Calculated properties

| Compound | Space group | System | Method | Remark | Result | experiment |
|---|---|---|---|---|---|---|
| Nb6PtAu | Pm-3 | -1.6% biaxial strain in the (001) plane | PBE | - | average volume per atom 17.2 Å³/atom | - |
| Br6CrGa | - | atomically thin sheet | HSE06 | - | net spin moment 0.38 Bohr magnetons per atom | - |
| Ge2PbSi | P-4m2, tetragonal | - | PET-OMat-S (machine-learned potential) | - | lowest q = 0 optical phonon frequency ν_opt (minus sign if imaginary) 50.73 cm-1 | - |
| Zr4S3Se3Te2 | Pm | - | LDA | - | average volume per atom 24.0 Å³/atom | - |
| WMoS4 | - | sheet | PBEsol | - | lattice constant a 3.144 Å; b 5.445 Å; average nearest-neighbour interatomic distance 2.394 Å; distance between the outermost atomic planes 3.127 Å | - |
| trigonal tellurium | P3121, trigonal | +1% biaxial strain in the (0001) plane | r²SCAN | - | hole eff. mass (directional harmonic avg.) 0.337 m0 | unstrained Te (P3121): hole mass 0.19 m_e |
| Ag2Au2GdNi7 | R-3m, rhombohedral | - | PBE+U | - | net spin moment 0.39 Bohr magnetons per atom | - |
| SeSnTe3W | P3m1, trigonal | at 1 GPa | r²SCAN | - | calculated band gap Eg 0.00 eV | - |
| MgO2Zn | Pmma, orthorhombic | +2% biaxial strain in the (100) plane | PBE+D3(BJ) | without LO-TO splitting | highest optical phonon frequency at Γ 509 cm-1 | - |
| ZrHfCu2 | Pmma | - | PBEsol | - | density of states at the Fermi energy 0.898 states/eV per atom | - |
| GePb2Si | C2/m, monoclinic | - | r²SCAN | - | average volume per atom 30.7 Å³/atom | - |
| Ge2Mg3O8Zn | R-3m, rhombohedral | - | rigid-ion Morse (force field) | - | lowest q = 0 optical phonon frequency ν_opt (minus sign if imaginary) 165.6 cm-1 | - |
| Fe6SiZn | P2/m, monoclinic | - | PBE | - | lattice constant a 2.519 Å; b 7.745 Å; cell length c 4.974 Å; crystallographic density Dx 7.535 g/cc; average nearest-neighbour interatomic distance 2.439 Å; conventional unit cell angle β 103.3 deg | - |
| yttrium orthoniobate | P21, monoclinic | - | GW (G0W0 from PBE) | - | calculated band gap Eg 3.96 eV | YNbO4 (C2/c): band gap 4.4 eV (transmittance) |
| AlB2-type scandium diboride | - | - | r²SCAN | - | formation energy from the elements -0.90 eV atom⁻¹ | formation enthalpy -307 kJ/mol (298 K, solute-solvent drop calorimetry) |
| γ-HMnO2 | - | - | HSE06 | - | calculated minimum direct energy gap 3.336 eV; maximum spin magnetic moment on a single atom 3.763 Bohr magnetons | - |